DFT results

compound; space group; case; method; remark; result; experiment
TiN(111) with a full NH adlayer extending the nitrogen sublattice; -; adsorbed product of the step N-H* + Hf(NMe2)4 → N-Hf(NMe2)3* + HNMe2, coverage 1.08 per nm²; r2SCAN on r2SCAN+rVV10 geometries; "an idealized termination; the product may have lower forms"; work function with the adsorbate 3.45 eV; -
InPdLu; P6̄2m; -; RPBE; -; "lattice constant a 7.782 Å; lattice constant c 3.7774 Å"; a = 7.62, c = 3.692 Å (room-temperature powder XRD)
isolated He⁰–Cu⁰ atom pair; -; lowest electronic state found, classical scattering by the repulsive part of the potential, by centre-of-mass energy; scalar-relativistic CCSD(T); not checked against measurements; "momentum-transfer cross section (at 100 eV) 1.15 Å²; momentum-transfer cross section (at 300 eV) 0.558 Å²; momentum-transfer cross section (at 1000 eV) 0.224 Å²; momentum-transfer cross section (at 3000 eV) 0.0810 Å²"; -
α-Al2O3; R-3c; interstitial Al, charge +2, spin 1/2, about C3 symmetry, nucleus: Al with 3 O at 1.77 Å and 1 Al at 2.25 Å, with the most spin; r2SCAN on HSE06 geometries; this charge is never the stable one; "quadrupole coupling eQVzz/h of ²⁷Al -17.6 MHz; net spin on the atom (in its Voronoi cell) 0.347 electrons"; -
vanadium disilicide (VSi₂); P6₂22; self-supporting film (orientation (0001), thickness 0.21 nm), 1 atomic layer, 300 K, current along [10-10]; RPBE on rescaled r2SCAN geometries; not checked against measurements; "ballistic conductance per width (Fermi level shifted by -0.2 eV) 4.78 G₀/nm; ballistic conductance per width (Fermi level shifted by -0.1 eV) 3.76 G₀/nm; ballistic conductance per width (Fermi level shifted by +0.1 eV) 3.17 G₀/nm; ballistic conductance per width (Fermi level shifted by +0.2 eV) 3.30 G₀/nm"; -
CdI2-type palladium ditelluride; -; r2SCAN structure; LAK + Boltzmann transport with a constant mean free path; "the same calculation in r2SCAN missed its lab check; without dispersion, so weakly bound layers or chains may lie too far apart"; "ordinary weak-field Hall coefficient at 295 K (negative if electron-like) (field along a) -4.23 ×10⁻¹⁰ m³/C; ordinary weak-field Hall coefficient at 295 K (negative if electron-like) (field along c) -4.63 ×10⁻¹⁰ m³/C; ordinary weak-field Hall coefficient at 295 K (negative if electron-like) (averaged over directions) -4.36 ×10⁻¹⁰ m³/C"; -
periclase (magnesia); -; Hᵢ-Vac_Mg complex, in its lowest form at each charge; HSEsol; "the supercell may bias an open shell's anisotropy; not checked against measurements"; "lowest principal value of the elastic dipole (positive if it expands the crystal) (charge 0) -1.7 eV; middle principal value of the elastic dipole (positive if it expands the crystal) (charge 0) 3.4 eV; highest principal value of the elastic dipole (positive if it expands the crystal) (charge 0) 3.4 eV"; -
Ca/Nb co-substituted Pca2₁ Hf₀.₅Zr₀.₅O₂ (Ca on 6.25% of cation sites, Nb on 12.5% of cation sites); -; stress-free, one quasi-random Hf13Zr13Nb4Ca2O64 cell, lowest unconstrained path found for polarization reversal in 32 formula units; LDA; not checked against measurements; switching barrier 30.5 meV per formula unit; -
reaction Ru(Me-amd)2* → Ru(CH3NC(CH2)NCH3)(Me-amd)* + H* on Ru(10-11); -; Me-amd: N,N'-dimethylacetamidinate; r2SCAN+rVV10//rev-vdW-DF2; the same calculation in rev-vdW-DF2 missed its lab check; activation barrier from the adsorbed reactant 0.19 eV; -
clean (110)-oriented NiAl surface; -; "C atom (bonded to 3 H and C; one of 2 alike) of intact adsorbed SiH3(NEt2), coverage 1.08 per nm²"; r2SCAN on r2SCAN+rVV10 geometries; the hole is probably overscreened in this small cell; "Bader charge of C (with the core hole, counting its charge) -1.13 e; adsorbate's gain of Bader electrons with the core hole (which overstates the charge transfer) 0.43"; -
Al₃Ni₂; P3̄m1; off-center N_Al, the 1a Al site; RPBE; not checked against measurements; "formation energy relative to that of N's most stable site (extreme Ni-rich limit, where a native defect costs no energy) 2.51 eV; formation energy relative to that of N's most stable site (extreme Al-rich limit, where a native defect costs no energy) 3.93 eV; formation energy relative to that of N's most stable site (chemical potentials midway between their two extremes) 3.19 eV"; -
loss of H⁺ from [Co(OH)(H₂O)₅]²⁺ to form [Co(OH)₂(H₂O)₄]⁺ in aqueous solution; -; -; ωB97M-V/SMD//B3LYP-D4 with 12 explicit outer waters; "this method missed its lab check; the method's mean absolute error on like measurements is 1.6 log units"; "pKa at 25 °C 5.8; standard Gibbs energy of reaction at 25 °C 32.9 kJ/mol"; -
aqueous [CeCl(OH)(H₂O)₆]⁺ ion; -; dodecahedral, doublet; B3LYP-D4/C-PCM with 12 explicit outer waters; -; "mean bond length from Ce to Cl 2.970 Å; mean bond length from Ce to hydroxide 2.356 Å; mean bond length from Ce to water 2.630 Å; number of hydrogen bonds donated to the outer waters 11; number of hydrogen bonds accepted from the outer waters 8"; -
first-order saddle point on the gas-phase ligand-exchange pathway from BCl₃ + BH₃ to BHCl₂ + BH₂Cl; -; singlet path, step 1 of 2; ωB97X-D3(BJ); -; "B-Cl distance (bond that the reaction breaks) 1.78 Å; B-Cl Mayer bond order (bond that the reaction breaks) 1.12; B-H distance (bond that the reaction breaks) 1.21 Å; B-H Mayer bond order (bond that the reaction breaks) 0.86; B-H distance (bond that the reaction forms) 2.07 Å; B-H Mayer bond order (bond that the reaction forms) 0.10"; -
isolated O⁰–Nb⁰ atom pair; -; lowest electronic state found, relative to the separate atoms; scalar-relativistic r2SCAN; not checked against measurements; "interaction energy (0.15 Å apart) 10769.5 eV; interaction energy (0.2 Å apart) 6335.0 eV; interaction energy (0.25 Å apart) 4001.0 eV; interaction energy (0.3 Å apart) 2621.8 eV; interaction energy (0.35 Å apart) 1780.9 eV; interaction energy (0.4 Å apart) 1253.0 eV"; -
Bi_5 cluster on monolayer WSe₂; -; lowest form found, unreacted with the surface; PBEsol; the same calculation in r2SCAN+rVV10 missed its lab check; "binding energy per atom against isolated adatoms (positive if bound) 2.09 eV; energy to detach one atom as an isolated adatom 1.56 eV; binding energy per atom against free atoms (positive if bound) 2.35 eV; energy to split into adsorbed clusters of 3 and 2 atoms 2.48 eV"; -
Si(110), with one H on each top Si atom; -; SiH4 adsorbed, 1.25 nm² cell; transition-state theory on r2SCAN+rVV10; not checked against measurements; log10 of the rate constant of molecular desorption in s⁻¹ (450 °C) 13.1; -
gas-phase dissociative ionization e⁻ + ZrF(NMe2) → Zr(NMe2) + F⁺ + 2 e⁻; -; -; ωB97M-V//ωB97X-D3(BJ); "not checked against measurements; a ground state's spin is unsure"; thermochemical threshold energy at 0 K 24.03 eV; -
reaction (Cp)* → CHCHCHCHCH* on Si-terminated TaSi2(10-12); -; -; rev-vdW-DF2; not checked against measurements; reaction energy (each species adsorbed separately) -0.26 eV; -
clean monoclinic ZrO₂(1̄11); -; ordered monolayer of the phosphonic acid C10H6F17O3P (R-PO(OH)2 → RPO3H* + H*, R = 1H,1H,2H,2H-perfluorodecyl, H* on a surface anion), 2.25 molecules per nm², 1 per cell; BEEF-vdW on rev-vdW-DF2 geometries; "not checked against measurements; protons moved, so the layer isn't quite the equation's product"; reaction energy per molecule (from the uncoated surface and the gas, negative if favourable) -3.61 eV; -
hydrogenated a-SiC containing 42 atom % H (Si₄₀C₄₄H₆₀ supercell); -; reaction Si-CH3 + H2 → Si-H + CH4 of one molecule with one Si-CH3 bond, at one 1.89 Å bond picked for a low transition state, with the attacked Si bonded to 3 C and 1 Si, and the leaving C to 3 H and 1 Si at angles of 107°, 107° and 119° to the bond; r2SCAN on r2SCAN+rVV10 geometries; "barely checked against measurements; the glass is a bond-switching model; other bonds change too; probably about 0.2 eV too low, to judge by coupled cluster on molecules"; "transition-state energy (relative to the free gas and the empty glass) 2.73 eV; activation barrier (from the molecule's lowest state beside the bond) 2.31 eV"; -
W; Im-3m; Si on W's site; PBEsol on r2SCAN geometries; not checked against measurements; solution energy (against bulk Si) 0.21 eV; -
polar orthorhombic (Pca21) ZrO2 with Cd on 6.25% of the cation sites and compensating vacancies on 3.12% of the O sites; -; stress-free, one quasi-random Zr30Cd2O62 cell, uniform polarization reversal through the tetragonal structure; r2SCAN+rVV10; -; "volume per cation site (at the transition state) 34.18 Å³; calculated band gap (at the transition state) 3.80 eV"; -
gas-phase reaction e + GeBrI → GeI + Br⁺ + 2e; -; -; B2GP-PLYP-D3(BJ)//ωB97X-D3(BJ); not checked against measurements; thermochemical threshold energy at 0 K 15.03 eV; -